{"compound": "CaAgSb", "space_group": "F-43m", "method": "HSE", "formation energy [eV/atom]": -0.72}
{"compound": "Ir4P4TeSe3", "space_group": "R3", "method": "PET-OMAD-S (machine-learned potential)", "bulk elastic modulus [GPa]": 173}
{"compound": "Ga5P2As3", "space_group": "C2", "method": "GGA-PBEsol", "calculated bandgap energy [eV]": 0.95, "lab value": "GaAs0.6P0.4 (alloy, F-43m): band gap = 1.91 eV (300 K)"}
{"compound": "SrSiO3", "space_group": "P212121", "method": "DFT-LDA", "remark": "doubtful", "hole effective mass (harmonic mean over directions) [m_e]": 3.751}
{"compound": "Zr4B2TeSe", "space_group": "P-6m2", "system": "cell parameters taken from Zr4C2TeSe", "method": "r²SCAN", "phonon-limited basal-plane resistivity at 300 K [μΩ cm]": 27.27, "c-axis electron-phonon resistivity at 300 K [μΩ cm]": 79.83, "electron-phonon coupling constant λ": 0.465, "electron MFP at 300 K [nm]": 4.626}
{"compound": "ordered Ba0.25Sr0.75C2", "space_group": "C2", "method": "r²SCAN", "remark": "doubtful", "hole effective mass (harmonic mean over directions) [m_e]": 3.859}
{"compound": "Sr2LuPO6", "space_group": "Fm-3m", "system": "started as C2/m", "method": "TPSS", "relative energy vs. the Fm-3m polymorph [meV/atom]": 0.00}
{"compound": "BaLaZn2Ge2", "space_group": "P-3m1", "method": "HSE03", "calculated bandgap energy [eV]": 0.00}
{"compound": "Pd2AlGa", "space_group": "P4/mmm", "method": "HSE12", "cell volume per atom [A^3/atom]": 14.3}
{"compound": "TiMnPb", "space_group": "P63/mmc", "method": "MACE-MPA-0 (machine-learned potential)", "formation energy [eV/atom]": 0.13}
{"compound": "AgZr3", "space_group": "I4/mmm", "system": "cell parameters taken from MgZr3", "method": "r²SCAN", "⟨dNN⟩ [Å]": 3.138, "mean distance between the silver site and the 12 closest atoms [Å]": 3.170}
{"compound": "Cr2InB2", "space_group": "Cmmm", "method": "vdW-DF", "density of states within about 0.4 eV of the Fermi energy [states/eV per atom]": 0.757}
{"compound": "InTi2AlSb4", "space_group": "R3m", "method": "GAM", "density of states within about 0.2 eV of the Fermi energy [states/eV per atom]": 0.438, "spin polarisation in the vicinity of the Fermi level [%]": -8.26, "largest local magnetic moment (spin contribution) [Bohr magnetons]": 0.910}
{"compound": "Na2ScBO4", "space_group": "I-4", "method": "r²SCAN", "conduction-band effective mass [m_e]": 0.55}
{"compound": "SbSO", "space_group": "I4/mmm", "system": "uniaxial strain ∥ [110]: +2%", "method": "GGA-PBEsol", "remark": "without LO-TO splitting", "top zone-centre optical mode [cm-1]": 509}
{"compound": "GeSi5", "space_group": "P3m1", "system": "(0001) in-plane biaxial strain of -0.75%", "method": "SCAN+rVV10", "cell volume per atom [A^3/atom]": 20.0}